delafossite CoPdO2, ε_biax = -1.2% in the (0001) plane / DFT (r2SCAN) (remark: without LO-TO splitting) / highest optical phonon frequency at Γ: 719 cm⁻¹ [experiment: unstrained CoPdO2 (delafossite, R-3m): highest zone-centre phonon = 730 cm⁻¹ (single crystal)]
CrGa2Se4 (P-3m1), on the lattice of CrGa2S4 / r2SCAN+rVV10 / calculated energy gap: 0.00 eV
MgAg5 (P-62m) / hybrid DFT (HSE06) / average volume per atom: 17.9 Å³ per atom
Mg2LiBa (P4/mmm, #123) / hybrid DFT (HSE06) / calculated energy gap: 0.00 eV
Ca3La2 (R-3m), at 8 GPa / r2SCAN+SOC / calculated energy gap: 0.00 eV
MgNi2Cu3 (P6/mmm) / AM05 / average volume per atom: 12.9 Å³ per atom
InB3P2Sb2 (P-4m2, #115) / PET-MAD-S 1.6 (machine-learned potential) / lowest optical phonon frequency at Γ (imaginary shown as negative): 81.99 cm⁻¹
CaScCu2Si2 (P-3m1), on the lattice of CaScCu2Ge2 / hybrid DFT (HSE06) / calculated energy gap: 0.00 eV
L12 Rh3Ta, ε_[110] = -3.6%, uniaxial / DFT (r2SCAN) / density of states N(E) averaged over approximately E_F ± 0.2 eV: 0.487 states/eV per atom / average band velocity magnitude at E_F: 5.632 10⁵ m/s / strain-induced change in total energy: 29.19 meV/atom / uniaxial normal stress (compression negative): -18.83 GPa
α-IrV (Cmmm, #65), ε_[010] = -2.4%, uniaxial / DFT (r2SCAN) / lowest optical phonon frequency at Γ (imaginary shown as negative): 125.0 cm⁻¹
AlInBeTeSe3 (P1, #1), at p = 6 GPa / r2SCAN+D3(BJ)-ATM / ε(0): 9.5
rhombohedral lanthanum orthoferrite, ε_[0001] = -1%, uniaxial / PET-OMat-S (machine-learned potential) / strain-induced change in total energy: 0.798 meV/atom / uniaxial normal stress (compression negative): -2.082 GPa
stannite SnHgCu2Se4 (I-42m, #121), ε_[110] = +1.5%, uniaxial / DFT (r2SCAN) / average volume per atom: 24.8 Å³ per atom [experiment: unstrained SnHgCu2Se4 (I-42m): volume = 24.25 Å³/atom (diffraction)]
zinc-blende gallium(III) phosphide / DFT (r2SCAN) / mean κ_lat (T = 300 K): 102.9 W/m·K / lattice thermal conductivity (κ_xx + κ_yy + κ_zz)/3 at 300 K with one isotope per element: 114.2 W/m·K [experiment: thermal conductivity = 77 W/(m K) (300 K, handbook value)]
BeCaPH (P3m1, #156) / r2SCAN0 / calculated energy gap: 2.72 eV
GaAg2BaGe (I-4m2, #119) / DFT (PBEsol) / calculated density: 7.176 g cm⁻³ / nearest-neighbor distance averaged over all atoms: 2.824 Å / unit cell dimension a: 4.601 Å / cell parameter along the c axis: 10.83 Å / mean distance between the silver site and the 5 closest atoms: 2.677 Å
MgCd5S6 (C222) / DFT (r2SCAN) / calculated smallest direct gap: 1.907 eV
AgMgRbTe2 (I-4m2, #119), ε_[001] = +0.5%, uniaxial / DFT (r2SCAN) / strain-induced change in total energy: 0.080 meV/atom / uniaxial normal stress (compression negative): 0.154 GPa
Hg8SeTe7 (P3m1, #156) / DFT (PBEsol) (remark: without LO-TO splitting) / highest optical phonon frequency at Γ: 158 cm⁻¹
barium orthoplumbate (Ba2PbO4) (Pbam, #55) / hybrid DFT (HSE06) / heat of formation: -1.93 eV/atom
Cd2PbTe3 (Imm2, #44) / DFT-LDA (remark: doubtful) / orientationally averaged effective hole mass (harmonic average): 0.471 m₀
Al4InP3As2 (Imm2, #44) / DFT (PBEsol) / average volume per atom: 22.3 Å³ per atom
MgCd2O3 (P3m1) / DFT (r2SCAN) / heat of formation: -1.70 eV/atom
Ti3ZnC (P63/mmc) / r2SCAN+D3(BJ)-ATM / average volume per atom: 13.8 Å³ per atom
AlZnCuAu (F-43m, #216) / hybrid DFT (HSE06) / elastic constant C44: 77.10 GPa / ν_H: 0.387
Zn4S3Te (P-4m2, #115) / DFT (r2SCAN) / calculated density: 4.657 g cm⁻³ / nearest-neighbor distance averaged over all atoms: 2.388 Å / unit cell dimension a: 3.957 Å / cell parameter along the c axis: 11.05 Å / mean distance between the zinc site and the 4 closest atoms: 2.417 Å
LaTe2 (C2/m) / PET-OMAD-S (machine-learned potential) / heat of formation: -1.14 eV/atom
Bi2EuNa3S6 (C2/m, #12) / HSE12s / net magnetization: 0.50 μB/atom
Au2Pt3PdHf2 (C222, #21) / DFT (r2SCAN) / density of states N(E) averaged over approximately E_F ± 0.4 eV: 0.275 states/eV per atom / frequency of the highest optical mode at Γ in the computed cell: 177.8 cm⁻¹ / E_mix (ref. HfPd2Au and HfPt2Au, both I4/mmm): -8.550 meV/atom
In3La2Ge (Pmm2, #25) / r2SCAN+SOC / calculated energy gap: 0.00 eV
BeNaP (P63/mmc, #194) / DD-RSH-CAM / calculated energy gap: 2.38 eV
Pb2S3 (R-3m, #166) / r2SCAN+rVV10+SOC / calculated energy gap: 0.00 eV